Task: estimate the DFT-LDA result for Cr2SiO4 (Fddd) (+1.5% uniaxial strain along [001]).
Answer: net moment 0.00 μB per atom

Task: estimate the r2SCAN meta-GGA result for CaCu5-type YCo5.
Answer: net moment 1.32 μB per atom
As measured, YCo5 (P6/mmm) has a saturation moment per atom of 1.333 μB (4 K, saturation magnetisation).

Q: What does DFT (PBE) give for PdPtNi2 (Pmm2)?
A: The net moment is 0.58 μB per atom.

Task: estimate the DFT-LDA result for K3MoF6 (Fm-3m) (pressurized to 5 GPa).
Answer: net moment 0.30 μB per atom

Q: What does PBE+U give for Rb2KGdCl6 (Fm-3m)?
A: The net moment is 0.70 μB per atom.

Q: What does PBE+D3(BJ) give for Ti3ReS8 (P-6m2) (at 0.5 GPa)?
A: The net moment is 0.02 μB per atom.

Q: What does SCAN give for γ′-Fe3NiN (pressurized to 3 GPa)?
A: The net moment is 1.71 μB per atom.
Measurements on Fe3NiN (Pm-3m) at ambient pressure find a saturation moment per atom of 1.44 μB.

Q: What does DFT-LDA give for TiVO4 (I-4m2) (+2.4% biaxial strain in the (001) plane)?
A: The net moment is 0.14 μB per atom.